DFT results

Q: What does r²SCAN give for Cs2Cu2HfSe4 (C2)?
A: The volume is 29 Å³/atom.

Q: What does r²SCAN give for Fe4W (No. 87) (remark: doubtful)?
A: The volume is 11 Å³/atom.

Task: estimate the r²SCAN result for GaSc5As6 (No. 123).
Answer: volume 21 Å³/atom

Q: What does PBEsol give for La4HfZrO10 (Amm2)?
A: The volume is 17 Å³/atom.

Q: What does r²SCAN give for rutile vanadium(IV) oxide (-1.2% [110] uniaxial strain)?
A: The volume is 10 Å³/atom.
As measured, unstrained VO2 (P42/mnm) has a volume of 9.77 Å³/atom (diffraction).

Q: What does PET-OMat-S (machine-learned potential) give for Sn4ZnNi2 (No. 166)?
A: The volume is 20 Å³/atom.

Q: What does r²SCAN give for Zn2Co2Ce3 (No. 12)?
A: The volume is 20 Å³/atom.

Q: What does MACE-MPA-0 (machine-learned potential) give for RuV10 (No. 12)?
A: The volume is 13 Å³/atom.

Task: estimate the PET-OMAD-S (machine-learned potential) result for La2Pt3Hg3 (Amm2) (-1.6% biaxial strain in the (001) plane).
Answer: volume 22 Å³/atom

Task: estimate the PET-MAD-S 1.6 (machine-learned potential) result for AlBaGeF (No. 129).
Answer: volume 22 Å³/atom

Q: What does r²SCAN give for GdKTe2 (No. 166)?
A: The volume is 36 Å³/atom.
In the lab, it shows a volume of 35.66 Å³/atom (diffraction).

Q: What does PBEsol give for Sc2ZrTiCo4 (P4/mmm)?
A: The volume is 14 Å³/atom.